{"formula": "HfPd2Cu", "sg": "No. 139", "xc": "optB88-vdW", "theoretical band gap [eV]": 0.00}
{"formula": "Li2MgSiSe4", "sg": "No. 82", "xc": "OFR2", "volume [Å³/atom]": 23.2}
{"formula": "Cd3Hg2Zn2Te7", "sg": "No. 160", "xc": "r²SCAN", "hole mass (harmonic mean over directions) [m_e]": 0.143}
{"formula": "C3Si5", "sg": "No. 121", "xc": "HSE06", "density [g/cm³]": 2.966, "mean distance to the nearest neighbour [Å]": 1.959, "lattice constant a [Å]": 4.639, "lattice constant c [Å]": 9.181, "mean distance from C to its 4 nearest neighbours [Å]": 1.941}
{"formula": "Ge2Zn3O5", "sg": "No. 8", "xc": "HSE06", "theoretical smallest direct gap [eV]": 3.327}
{"formula": "SrCaPt3Zn", "sg": "No. 160", "xc": "PBEsol", "volume [Å³/atom]": 18.7}
{"formula": "CuZrP2", "sg": "No. 129", "xc": "r²SCAN", "volume [Å³/atom]": 15.1}
{"formula": "Si3C", "sg": "No. 12", "xc": "PBEsol", "lattice constant a [Å]": 12.74, "lattice constant b [Å]": 3.334, "lattice constant c [Å]": 6.084, "density [g/cm³]": 2.739, "mean distance to the nearest neighbour [Å]": 1.961, "β of the conventional cell [°]": 115.4}
{"formula": "Ag4TiTe4", "sg": "No. 121", "xc": "PET-OMAD-S+D3(BJ) (machine-learned potential)", "bulk modulus [GPa]": 55}
{"formula": "Pt7Cu", "sg": "No. 225", "xc": "PET-OMat-S (machine-learned potential)", "lowest optical phonon at the zone centre (negative if imaginary) [cm⁻¹]": 72.51}
{"formula": "M-type LuTaO4", "sg": "C2/c", "expt.": "LuTaO4 (P2/c): volume = 11.92 Å³/atom (diffraction)", "xc": "r²SCAN+rVV10", "volume [Å³/atom]": 11.7}
{"formula": "BiIn2SbTe6", "sg": "No. 8", "case": "+4.5% shear deformation between [100] and [010]", "xc": "r²SCAN+D3(BJ)", "remark": "without LO-TO splitting", "top optical phonon [cm-1]": 169}
{"formula": "Mo2IrNi", "sg": "Pmm2", "xc": "HISS", "density of states within about 0.2 eV of the Fermi level [states/eV per atom]": 0.527, "mean Fermi velocity [10⁵ m/s]": 5.395, "shear modulus (Hill average) [GPa]": 138.2, "Young's modulus (Hill average) [GPa]": 363.1, "Poisson's ratio (Hill average)": 0.314, "longitudinal speed of sound in a polycrystal [km/s]": 6.136}
{"formula": "SrCaLi2Sn2", "sg": "No. 164", "xc": "PET-OMAD-S (machine-learned potential)", "remark": "without LO-TO splitting", "top optical phonon [cm-1]": 343}
{"formula": "PtGe3Se4Te4", "sg": "No. 8", "xc": "r²SCAN-L", "remark": "doubtful: it includes the strain energy of another functional's geometry", "energy of formation [eV/atom]": -0.10}
{"formula": "In2AlGaB2Sb6", "sg": "P1", "xc": "PBEsol", "bulk modulus [GPa]": 59}